Within PBE, In2Cu2O5 in P63/mmc is found to have a cell volume per atom of 13.1 Å³ per atom. Experimentally, In2Cu2O5 (Pna21) has a volume of 11.85 Å³/atom (diffraction). Within PBE, Ga3Co10Pr in Fmm2 is found to have a cell volume per atom of 13.2 Å³ per atom. Within CHGNet 0.3.0 (machine-learned potential), Al3InNAs3 in Cm is found to have a cell volume per atom of 21.3 Å³ per atom. Within PBEsol, CuK2As in Cmcm (at 4.5 GPa) is found to have a cell volume per atom of 23.5 Å³ per atom.